Computed values

DFT (PBEsol) run on rock-salt scandium nitride(001) surface, 6.7 Å thick finished: IP = 3.5 eV
r2SCAN meta-GGA run on ordered Hf0.5Ti0.5N(10-10) surface [P-3m1], 5.3 Å thick finished: DOS within ~0.2 eV of EF = 0.298 states/eV per atom
PBEsol+D3(BJ) run on cuprite cuprous oxide, P incorporated on the O sublattice (P_O), substituted fraction x = 1/8 (remark: doubtful: it includes the strain energy of another functional's geometry) finished: substitutional energy = 2.5 eV
PBE+D3(BJ) run on ZrMoS4 [Cm], free-standing 2D crystal, 1 layer thick finished: avg. NN distance rNN = 2.450 Å, vertical distance between the top and bottom atoms = 3.206 Å, lattice parameter a = 3.315 Å, b lattice parameter = 5.863 Å
DFT (PBE) run on LiBiO3 (lithium bismuthate) [R-3c], (11-20) face, 10.9 Å thick finished: avg. NN distance rNN = 1.971 Å, film thickness t from the outermost nuclear positions = 10.35 Å, separation of the closest pair of atoms = 1.876 Å
PET-MAD-S 1.6 (machine-learned potential) run on Li4PH [I41/a] finished: G_Hill = 22.34 GPa, Hill Young's modulus EH = 52.95 GPa, elastic constant C11 = 45.47 GPa, elastic constant C12 = 18.46 GPa, elastic constant C13 = 12.47 GPa, elastic constant C33 = 78.74 GPa
DFT (PBE) run on AuCoAs2 [P-3m1] finished: V/N = 17 Å3/atom
PET-MAD-S 1.6 (machine-learned potential) run on Sn4GeSeTe4 [R3m] finished: V/N = 31 Å3/atom
HSE06@PBE run on BiSbTe3 [P21/m], free-standing 2D crystal, 2-layer stack finished: conduction band minimum below the vacuum level = 4.2 eV
r2SCAN meta-GGA run on NiCuAl [P3m1], (11-20) surface, 5.3 Å film finished: DOS within ~0.2 eV of EF = 0.515 states/eV per atom
optB88-vdW run on wurtzite aluminum phosphide(10-10) surface, 16.7 Å thick finished: conduction band minimum below the vacuum level = 4.0 eV
PBE+D3(BJ) run on ordered Hf0.5Zr0.5S2 [P2/m] finished: formation enthalpy = -1.7 eV per atom
DFT (PBEsol) run on BaSrHfSnO6 [P2/m] finished: directionally averaged hole effective mass (harmonic mean) = 1.128 m_0
DFT (PBEsol) run on PbCl2-type ThS2 [Pnma] finished: formation enthalpy = -2.1 eV per atom; vs measured: formation enthalpy -627.6 kJ/mol (orthorhombic, 298 K)
WC run on Mn2As (dimanganese arsenide) [P4/nmm], (100) face, 8.9 Å thick finished: DOS within ~0.2 eV of EF = 0.745 states/eV per atom, spin polarization near the Fermi level = -24.63 %, highest spin magnetic moment among all atomic sites = 3.358 μ_B
revPBE run on FeB-type hafnium monosilicide(001) surface, 5.2 Å thick (remark: doubtful: it includes the strain energy of another functional's geometry) finished: γ_surf = 2.2 J m⁻²
PBE+D3(BJ) run on In4AlB3Sb4As4 [Imm2] finished: V/N = 25 Å3/atom
PBE+D3(BJ) run on SnSSe [P63mc], neutral vacancy on the Se sublattice (V_Se), biaxially strained by +1.6% in the (0001) plane (ordered-cell indices), supercell of 24 atoms, chemical potentials of the pure elements finished: ΔEf = 1.4 eV
DFT (PBE) run on Cd3SSeTe(100) surface [Imm2], 6.6 Å thick finished: conduction band minimum below the vacuum level = 4.2 eV
HSE06@PBE run on β-CdH2O2 finished: theoretical largest gap near EF = 3.297 eV, theoretical occupied-unoccupied gap = 3.297 eV; vs measured: CdH2O2 (P-3m1): band gap 4.45 eV (nanostructure, 40 nm, optical absorption)
DFT-LDA run on PtPdGeSi [P21/m] (remark: doubtful: it includes the strain energy of another functional's geometry) finished: formation enthalpy = -0.6 eV per atom
r2SCAN meta-GGA run on Zr6FeTe2 [P31m], Br incorporated on the Te sublattice (Br_Te), substituted fraction x = 1/6 finished: DOS within ~0.4 eV of EF = 0.792 states/eV per atom
DFT (PBEsol) run on CdCl2-type nickel iodide, free-standing 2D crystal, 2-layer stack (remark: not the ground state) finished: conduction band minimum below the vacuum level = 5.0 eV
rev-vdW-DF2 run on ordered NiGe0.5Si0.5 [P21/m] (remark: doubtful: it includes the strain energy of another functional's geometry) finished: formation enthalpy = -0.4 eV per atom
DFT (PBEsol) run on Cu2InAlO4 [C2/m], with -0.5% equibiaxial strain parallel to (001) in the ordered crystal's frame finished: theoretical largest gap near EF = 0.943 eV, theoretical occupied-unoccupied gap = 0.943 eV
r2SCAN meta-GGA run on GeSb2Se2Te2 [R3m] (remark: doubtful) finished: effective mass of electrons = 0.13 m_0
DFT-LDA run on Mg6ZnS7 [R-3m], neutral vacancy on the S sublattice (V_S) (site 3 of 4), 42-atom supercell, elemental reference states (remark: doubtful: it includes the strain energy of another functional's geometry) finished: ΔEf = 4.5 eV
r2SCAN+rVV10 run on HfWVIrO8 [Pmmm] (remark: doubtful: it includes the strain energy of another functional's geometry) finished: formation enthalpy = -2.3 eV per atom
rVV10 run on ordered PtS1.5Te0.5 [P3m1] finished: DOS within ~0.4 eV of EF = 0.243 states/eV per atom
DFT (PBEsol) run on ordered Ga0.5Al0.5N [Cm], neutral vacancy on the N sublattice (V_N) (site 2 of 6), 24 atoms/cell finished: mean outward relaxation of the nearest neighbours around the defect = -0.076 Å, maximum atomic displacement in the host lattice = 0.089 Å
revPBE run on Ag2O (silver oxide), film, in (111) orientation,, thickness ~8 Å, S replacing the outermost O atoms finished: conduction band minimum below the vacuum level = 4.5 eV
DFT (PBEsol) run on pyrite-type platinum dibismuthide(001) surface, 6.7 Å thick finished: avg. NN distance rNN = 2.686 Å, film thickness t from the outermost nuclear positions = 4.791 Å, separation of the closest pair of atoms = 2.685 Å